First-principles data

TiMoCo3Pt3 in P-4m2 (-1.5% biaxial strain in the (001) plane) was studied in DFT-PBEsol, where its volume equals 13 Å³ per atom.
Within PET-OMAD-S (machine-learned potential), Sr4Ca4Mg3Ag in P1 (at 1 GPa) (remark: doubtful: the cells may differ in a second way, such as a distortion that only some of them made, so their differences needn't come from the stated change) is found to have a volume of 35 Å³ per atom.
Within AM05, trigonal CuNi2 in P-3m1 is found to have a volume of 11 Å³ per atom.
Mg2Hf2Sc in I4/mmm was studied in DFT-PBEsol, where its volume equals 22 Å³ per atom.
orthorhombic NbSi in Cmmm was studied in DFT-PBEsol, where its volume equals 15 Å³ per atom.
Within DFT-PBEsol, double perovskite TaScBa2O6 in Fm-3m is found to have a volume of 14 Å³ per atom.
Within PET-OMat-S (machine-learned potential), Fe4RhPd3 in P4/mmm is found to have a volume of 14 Å³ per atom.
Within r²SCAN-L, tetragonal ZrAgNO in P4/mmm (5 GPa) is found to have a volume of 12 Å³ per atom.
Within hybrid DFT (HSE06), AgSbTe2 in Cmmm is found to have a volume of 28 Å³ per atom. Measurements on AgSbTe2 (P4/mmm) find a volume of 27.91 Å³/atom (293 K, diffraction).
CaLaPd2Si4 in Amm2 was studied in HSE12, where its volume equals 19 Å³ per atom.
VPtSSe3 in P3m1 was studied in DFT (LDA), where its volume equals 19 Å³ per atom.
orthorhombic B4NAsSb2 in Amm2 was studied in vdW-DF2, where its volume equals 15 Å³ per atom.
Within DFT (r2SCAN), triclinic TiCa4N4 in P-1 (uniaxial [001] strain of -1%) is found to have a volume of 16 Å³ per atom. In the lab, unstrained TiCa4N4 (P-1) shows a volume of 15.77 Å³/atom (diffraction).
Within DFT (r2SCAN), trigonal NiPt2PdGe2 in P3m1 is found to have a volume of 15 Å³ per atom.
orthorhombic C10H6As4O4 in Fmmm ((001) in-plane biaxial strain of -1.2%) was studied in rVV10, where its volume equals 15 Å³ per atom.
Within DFT-PBEsol, Ta3NbMo2 in I4/mmm (-0.5% biaxial strain in the (001) plane) is found to have a volume of 17 Å³ per atom.
trigonal ordered In0.875Ga0.125P0.625As0.375 in P3m1 was studied in PET-OMat-S+D3(BJ) (machine-learned potential), where its volume equals 26 Å³ per atom.
Within HSE12s, tetragonal Sn2Cu2Y in P4/nmm ((001) in-plane biaxial strain of -2%) is found to have a volume of 20 Å³ per atom.
rhombohedral NiPtHf2Ge2 in R3m was studied in DFT (LDA), where its volume equals 17 Å³ per atom.
orthorhombic Al2ZnCu3 in Imma was studied in DFT-PBEsol, where its volume equals 13 Å³ per atom.
triclinic C10H2F4O2Se in P-1 was studied in HSE06+D3, where its volume equals 12 Å³ per atom.
Within DFT (r2SCAN), hexagonal MoCrP2 in P-6m2 (12% unlike-species pairs, P-6m2 ordering) is found to have a volume of 13 Å³ per atom.
Within PET-OMat-S (machine-learned potential), tetragonal Fe5CrSi2 in I4/mmm is found to have a volume of 11 Å³ per atom.
tetragonal CoTi2 in I4/mmm (uniaxial [110] strain of +2.4%) was studied in PET-OMat-S (machine-learned potential), where its volume equals 14 Å³ per atom. Measurements on unstrained CoTi2 (Fd-3m) find a volume of 12.70 Å³/atom (diffraction).
Within PET-MAD-S 1.6 (machine-learned potential), tetragonal CdBaAsF in P4/nmm is found to have a volume of 23 Å³ per atom.
Within rSCAN, cubic Hg3BeS4 in P-43m (2 GPa) is found to have a volume of 22 Å³ per atom.
Within DFT-PBEsol, hexagonal Ru6BSi2 in P-62m is found to have a volume of 12 Å³ per atom.
1T-HfTe2 was studied in DFT (LDA), where its volume equals 27 Å³ per atom.
Within r²SCAN+D3(BJ), monoclinic Bi3SbSe2Te4 in Pm ((010) in-plane biaxial strain of -1%) is found to have a volume of 32 Å³ per atom.
tetragonal ordered WRu3Si0.5Ge1.5 in I4mm was studied in DFT-PBEsol, where its volume equals 14 Å³ per atom.
Within rev-vdW-DF2, SeO2Cl2 in Fdd2 is found to have a volume of 23 Å³ per atom.
Within r²SCAN+D3(BJ), monoclinic ordered Hf0.5Zr0.5Se1.75Te0.25 in Pm is found to have a volume of 26 Å³ per atom.